DFT results

monoclinic Ge5Se3Te2 (C2/m), external pressure of 1.5 GPa by PBEsol => volume 22.6 Å³ per atom
hexagonal TiSi2 (P6422) by PBEsol => volume 13.9 Å³ per atom [lab value: TiSi2 (Fddd): volume = 14.14 Å³/atom (diffraction)]
rhombohedral OsBi6O12 (R-3), external pressure of 8 GPa by MACE-MPA-0 (machine-learned potential) => volume 14.4 Å³ per atom
AgAuS (Ima2) by vdW-DF-cx => volume 21.5 Å³ per atom
cubic Ru7Co (Fm-3m) by PBEsol => volume 13.0 Å³ per atom
cubic MgZrIrAl (F-43m) by LDA => volume 16.0 Å³ per atom
hexagonal MoCo7 (P-6m2) by PBEsol => volume 10.7 Å³ per atom
trigonal In5GaSb5As (P3m1), ε_biax = +0.75% in the (0001) plane by r2SCAN => volume 33.4 Å³ per atom